When GeTe (F-43m) is calculated with r2SCAN+rVV10 (remark: doubtful: it includes the strain energy of another functional's geometry), the energy of formation is 0.3 eV/atom. Measurements on GeTe (R3m) find a formation enthalpy of -49.6 kJ/mol (at 298 K).
When NaSrNiO3 (Cmce) is calculated with PBE+U, the energy of formation is -1.9 eV/atom.
We ran RPBE on InGa2Al2Sb5 (Cm) (remark: doubtful: it includes the strain energy of another functional's geometry) and found that its energy of formation is -0.2 eV/atom.
When GaGe2SbSe5 (P3m1) is calculated with LDA (remark: doubtful: it includes the strain energy of another functional's geometry), the energy of formation is -0.3 eV/atom.
When ZnSnO2 (P21/m) is calculated with LDA, the energy of formation is -1.3 eV/atom.
We ran r²SCAN on ZrGeO4 (P4/mmm) and found that its energy of formation is -2.2 eV/atom.
We ran PBE on CsRbFe4As4 (C2/m) (spins ferromagnetic) (remark: doubtful: it includes the strain energy of another functional's geometry) and found that its energy of formation is -0.2 eV/atom.
We ran PBE on LaCrP3 (P63/mmc) and found that its energy of formation is -0.6 eV/atom.
We ran rVV10 on VMoS4 (C2/m) and found that its energy of formation is -0.8 eV/atom.
When a freestanding sheet of ordered ReS1.5Se0.5 is calculated with r²SCAN (remark: doubtful: the cells may differ in a second way, such as a distortion that only some of them made, so their differences needn't come from the stated change), the energy of formation is -0.4 eV/atom.
When Mn2Co3Au3 (P-4m2) is calculated with PW91 (remark: doubtful: it includes the strain energy of another functional's geometry), the energy of formation is 0.1 eV/atom.
When Sr2ZrPbO6 (P4/mmm) is calculated with PBE (remark: doubtful: it includes the strain energy of another functional's geometry), the energy of formation is -2.4 eV/atom.
We ran PBE on LiFeC2O6 (R32) and found that its energy of formation is -1.4 eV/atom.
We ran PBE on Sc2CuZnSi4 (P-4m2) (remark: doubtful: it includes the strain energy of another functional's geometry) and found that its energy of formation is -0.4 eV/atom.
When Mg2CdPb (F-43m) is calculated with revPBE, the energy of formation is 0.0 eV/atom.
When Hg2SeTe (P3m1) is calculated with PET-OMat-S (machine-learned potential), the energy of formation is -0.2 eV/atom.
We ran PBEsol+D3 on RbZn2BO3F2 (R32) (remark: doubtful: it includes the strain energy of another functional's geometry) and found that its energy of formation is -2.2 eV/atom.
When Mg2SiO4 (Fd-3m) is calculated with PBEsol, the energy of formation is -2.8 eV/atom. As measured, Mg2SiO4 (Fd-3m) has a formation enthalpy of -2127 kJ/mol (ringwoodite, 298 K).
We ran PBEsol on K2WBr3I3 (R3m) and found that its energy of formation is -1.0 eV/atom.
We ran revPBE on InN and found that its energy of formation is 0.1 eV/atom. As measured, it has a formation enthalpy of -4.8 kcal/mol (298 K).
When TaWRh6 (P4/mmm) is calculated with r²SCAN (remark: doubtful: it includes the strain energy of another functional's geometry), the energy of formation is -0.4 eV/atom.
We ran r²SCAN on ZrN (P63/mmc) and found that its energy of formation is -1.6 eV/atom. In experiments on ZrN (Fm-3m), the formation enthalpy is -87 kcal/mol (298 K).
When Mn6IrNiN2 (P4/mmm) is calculated with MACE-MPA-0 (machine-learned potential), the energy of formation is -0.3 eV/atom.
We ran PBE+D3(BJ) on SnTeClI (Cm) and found that its energy of formation is -0.5 eV/atom.
When Sn2N2S (P63/mmc) is calculated with RPBE, the energy of formation is 0.3 eV/atom.
When ordered Ga0.5Al0.5N (R3m) (R3m order with 12% unlike pairs) is calculated with r²SCAN, the energy of formation is -1.1 eV/atom.
When GeS (F-43m) is calculated with WC (remark: doubtful: it includes the strain energy of another functional's geometry), the energy of formation is 0.1 eV/atom. When GeS (orthorhombic, Pnma) is measured, the formation enthalpy is -69 kJ/mol.
When ScRe6Sn6 (P6/mmm) is calculated with r²SCAN (remark: doubtful: it includes the strain energy of another functional's geometry), the energy of formation is 0.3 eV/atom.
When Pb2ZrTiO6 (R3m) is calculated with SevenNet-l3i5 (machine-learned potential), the energy of formation is -2.4 eV/atom.
We ran SevenNet-0 (machine-learned potential) on AlSi2TaO8 (I-4m2) and found that its energy of formation is -2.7 eV/atom.
We ran r²SCAN on HfTaNb2N4 (P2/m) and found that its energy of formation is -1.3 eV/atom.
When CrNbCN (R3m) is calculated with PBEsol (remark: doubtful: it includes the strain energy of another functional's geometry), the energy of formation is -0.6 eV/atom.